Calculated properties

| Compound | Symmetry | Method | Calculated band gap [eV] | expt. |
|---|---|---|---|---|
| lead bromoiodide (PbIBr) | Pnma | hybrid DFT (HSE06) | 3.3 | - |
| 1T-chromium diselenide | - | r2SCAN+U+rVV10 | 0.0 | CrSe2 (1H (trigonal prismatic) monolayer, P63/mmc): band gap = 0.75 eV (monolayer, film, nanostructure, scanning tunneling spectroscopy) |
| Ti3AlN | Pm-3m | hybrid DFT (HSE06) | 0.0 | - |
| Ga7Re(BF4)8 | P1 | HSEsol | 2.6 | - |
| Hf15SnO32 | Im-3m | G0W0 with spin-orbit coupling | 4.6 | - |
| anti-Ruddlesden-Popper Sr4P2O | - | DD-r2SCANH with spin-orbit coupling | 2.3 | - |
| ZrS2 | R-3m | hybrid DFT (HSE06) | 1.7 | ZrS2 (P-3m1): band gap = 1.7 eV |
| NaAlPo2 | I4/mcm | G0W0 with spin-orbit coupling | 1.4 | - |
| Cs2AgVS4 | Fddd | DFT (r2SCAN) | 1.6 | - |
| Ga24TiGe5O48 | P2/m | r2SCANh | 4.0 | - |
| wurtzite zinc monoxide | P6_3mc | hybrid DFT (HSE06) | 2.5 | band gap = 3.2 eV (bulk) |
| K4As2Se5 | Cm | hybrid DFT (HSE06) | 2.4 | - |